Q: What does DFT-PBEsol give for Sc<sub>5</sub>In<sub>2</sub>N<sub>7</sub> (space group C2/m) (biaxially strained by -0.8% in the (010) plane)?
A: The E<sub>strain</sub> is 2.221 meV/atom and the ⟨σ<sub>∥</sub>⟩ (tension positive) is -3.662 GPa.

Q: What does MACE-MPA-0 (machine-learned potential) give for PbAl2ZrO6 (space group P4/mmm)?
A: The bulk modulus is 171 GPa.

Task: estimate the DFT (r2SCAN) result for perovskite BaSnO<sub>3</sub>.
Answer: volumetric mass density 7.139 g cm⁻³, average nearest-neighbor distance 2.239 Å, a 4.135 Å and average distance from the Ba site to its 12 nearest neighbors 2.924 Å
When it is measured, the density is 7.238 g/cm³ and a = 4.115 Å (cubic perovskite).

Task: estimate the TPSS result for B1 LiBr (at 15 gigapascals).
Answer: computed VBM–CBM gap 5.89 eV
When LiBr (NaCl structure, Fm-3m) at ambient pressure is measured, the band gap is 7.6 eV.

Q: What does DFT (LDA) give for Rb2CsScF6 (space group #87)?
A: The computed VBM–CBM gap is 5.73 eV.

Q: What does DFT (LDA) give for a two-dimensional (2D) nanosheet of Bi<sub>5</sub>SbSeTe<sub>8</sub>?
A: The computed smallest direct gap is 1.079 eV.

Task: estimate the PBE+D3(BJ) result for W<sub>3</sub>MoSe<sub>3</sub>Te<sub>5</sub> (space group Pm).
Answer: electronic DOS in a window of about ±0.4 eV centered on the Fermi energy 0.298 states/eV per atom

Q: What does DFT (r2SCAN) give for HfTaC<sub>2</sub> (space group P2/m) (uniaxial strain ∥ [100]: +3.6%)?
A: The electronic DOS in a window of about ±0.4 eV centered on the Fermi energy is 0.248 states/eV per atom.

Task: estimate the DFT-PBE result for NiFe (space group R-3m).
Answer: electronic DOS in a window of about ±0.2 eV centered on the Fermi energy 0.909 states/eV per atom, average band velocity magnitude at E<sub>F</sub> 3.432 10⁵ m/s, spin polarization near E<sub>F</sub> -62.39 %, largest local spin magnetic moment μ<sub>spin</sub> 2.551 Bohr magnetons and ΔE relative to P4/mmm 71.36 meV/atom
As measured, Fe0.5Ni0.5 (alloy, Fm-3m) has an ordered moment of 2.6 μB (for Fe, neutron diffraction and magnetometry).

Q: What does SevenNet-0 (machine-learned potential) give for ordered Ta<sub>0.5</sub>Nb<sub>0.5</sub>O<sub>2</sub> (space group Pmmm)?
A: The ΔH<sub>f</sub> is -2.55 eV atom⁻¹.

Task: estimate the DFT-PBE result for BaTi<sub>3</sub>O<sub>6</sub> (space group P4/mmm) (at 12 gigapascals) (remark: doubtful: the run may have ended in a false, metastable or unconverged electronic or spin state).
Answer: magnetic moment 0.17 μB/atom

Task: estimate the DFT-PBEsol result for beta-Si3N4 (space group P63/m) (-1.2% biaxial strain in the (0001) plane).
Answer: a 7.535 Å, unit-cell edge length c 2.927 Å, volumetric mass density 3.237 g cm⁻³, average nearest-neighbor distance 1.723 Å, minimum first-shell distance around N 1.719 Å and longest N bond length in the first coordination shell 1.735 Å
Measurements on unstrained Si3N4 (P63/m) find a = 7.601, c = 2.906 Å (200 K, diffraction). Measurements on unstrained Si3N4 (β, P63/m) find a density of 3200 kg/m³.

Task: estimate the DFT-PBE result for Cs<sub>3</sub>CuF<sub>5</sub> (space group P4/mbm) (+3% [110] uniaxial strain, lateral dimensions fixed).
Answer: largest local spin magnetic moment μ<sub>spin</sub> 0.665 Bohr magnetons, E<sub>strain</sub> 1.323 meV/atom and uniaxial stress σ (positive in tension) 0.865 GPa

Q: What does rigid-ion Morse (force field) give for polar orthorhombic ZrO<sub>2</sub> (biaxially strained by +1% in the (001) plane) (remark: without LO-TO splitting)?
A: The highest optical phonon frequency at Γ is 880 cm⁻¹.
Experimentally, unstrained ZrO2 (monoclinic, P21/c) has a highest zone-centre phonon of 753 cm⁻¹ (powder, Raman spectroscopy).

Q: What does DFT-PBEsol give for macedonite (PbTiO<sub>3</sub>)?
A: The lowest zone-center optical phonon frequency (negative if imaginary) is 89.15 cm⁻¹, the average high-frequency dielectric constant is 7.191, the orientationally averaged refractive index in the long-wavelength limit is 2.682 and the birefringence n<sub>∥</sub> − n<sub>⊥</sub> relative to the optic axis is -0.111.
In experiments on PbTiO3 (P4mm), the electronic permittivity is 6.25 and the refractive index is 2.668 (ceramic, at 633 nm, 300 K, ellipsometry).

Q: What does WC give for rock-salt SnP (space group Fm-3m)?
A: The electronic DOS in a window of about ±0.2 eV centered on the Fermi energy is 0.311 states/eV per atom and the average band velocity magnitude at E<sub>F</sub> is 14.29 10⁵ m/s.

Q: What does revPBE give for In<sub>2</sub>Ga<sub>3</sub>AlSb<sub>6</sub> (space group Cm) (remark: doubtful: it includes the strain energy of another functional's geometry)?
A: The ΔH<sub>f</sub> is -0.16 eV atom⁻¹.

Task: estimate the GFN1-xTB (tight binding) result for Ti<sub>2</sub>NbMoS<sub>8</sub> (space group C2/m).
Answer: cell volume per atom 17.5 A^3/atom

Q: What does DFT (LDA) give for Mg<sub>4</sub>TiSiO<sub>8</sub> (space group F-43m)?
A: The computed smallest direct gap is 4.618 eV.

Task: estimate the DFT-PBE result for CoCu (space group R-3m) (at 10 gigapascals) (remark: doubtful: it includes the strain energy of another functional's geometry).
Answer: enthalpy difference with respect to the Cmmm structure -57.07 meV/atom

Task: estimate the PET-OMat-S+D3(BJ) (machine-learned potential) result for WMo<sub>2</sub>S<sub>4</sub>Se<sub>2</sub> (space group Cm) (uniaxial strain ∥ [010]: +1.5%).
Answer: E<sub>strain</sub> 2.303 meV/atom and uniaxial stress σ (positive in tension) 2.647 GPa

Task: estimate the DFT (r2SCAN) result for ordered Cd<sub>0.75</sub>Zn<sub>0.25</sub>S (space group Pm) (lattice fixed to that of Cd<sub>3</sub>ZnSe<sub>4</sub>).
Answer: directionally averaged hole effective mass (harmonic mean) 0.425 mₑ

Task: estimate the PBE+D3(BJ) result for WZrS<sub>3</sub>Te (space group P-6m2).
Answer: cell volume per atom 20.5 A^3/atom

Task: estimate the DFT-PBEsol result for LaBiAl<sub>2</sub>O<sub>6</sub> (space group I-42m) (remark: doubtful: it includes the strain energy of another functional's geometry).
Answer: ΔH<sub>f</sub> -2.82 eV atom⁻¹